- NS2 [P-1], at 4.5 GPa: HSE06+D3 calculated smallest valence-to-conduction band gap at the same k-point 2.106 eV, GH 26.14 GPa, VRH Young's modulus 66.98 GPa, νH 0.281
- Cs2HfI3Cl3 [Fmm2, #42]: DSH calculated smallest valence-to-conduction band gap at the same k-point 4.783 eV
- C10H16O5 [P1, #1], at a pressure of 2 GPa: LDA calculated smallest valence-to-conduction band gap at the same k-point 5.536 eV
- Tl2GeSe3 [P-1, #2], biaxial ε∥ = -0.75%, (001) plane: HSE06 calculated smallest valence-to-conduction band gap at the same k-point 1.969 eV, orientationally averaged effective hole mass (harmonic average) 0.580 m_0; vs observed: unstrained Tl2GeSe3 (triclinic, P-1): band gap 1.7 eV
- Pb2MgS3 [I4/mmm], on the lattice of Pb2CdS3: HSE06 calculated smallest valence-to-conduction band gap at the same k-point 1.859 eV
- MgAg2F8 [I422, #97]: HSE06 calculated smallest valence-to-conduction band gap at the same k-point 3.270 eV, median of the energy distribution of optical transitions 6.279 eV
- BaNb2O6 [Pmma], +1.6% biaxial strain in the (010) plane: r2SCAN calculated smallest valence-to-conduction band gap at the same k-point 2.939 eV; vs observed: unstrained BaNb2O6 (C2221): band gap 3.77 eV (powder, diffuse reflectance)
- CoSb2-type IrN2, -1% [010] uniaxial strain: MS1 calculated smallest valence-to-conduction band gap at the same k-point 1.044 eV
- Li2O [Pnma, #62]: r2SCAN0 calculated smallest valence-to-conduction band gap at the same k-point 8.920 eV
- ScBN2 [P3m1]: GW (G0W0@HSE06) calculated smallest valence-to-conduction band gap at the same k-point 3.431 eV
- Zr2SOH2Br2 [Pm, #6], shear strain of +1.2% between the [100] and [010] directions: DD-r2SCANH calculated smallest valence-to-conduction band gap at the same k-point 3.947 eV, median of the energy distribution of optical transitions 7.208 eV
- KBrF6 [R-3m, #166]: RS-DDH calculated smallest valence-to-conduction band gap at the same k-point 7.095 eV
- Mg2Cd4Se2S3Te [Cm, #8], shear strain of +5.4% between the [100] and [010] directions: HSE06 calculated smallest valence-to-conduction band gap at the same k-point 1.780 eV, ΔE vs. the undeformed cell 4.977 meV per atom, stress in shear 1.083 GPa
- Pb2Sn2MgS5 [R3m, #160]: HSE06 calculated smallest valence-to-conduction band gap at the same k-point 0.573 eV
- Lu2CCl2 [R-3m], +2% uniaxial strain along [1-100]: PBEsol+D3(BJ) calculated smallest valence-to-conduction band gap at the same k-point 0.891 eV
- Hf3Si4C7 [R3m, #160]: HSE06 calculated smallest valence-to-conduction band gap at the same k-point 1.751 eV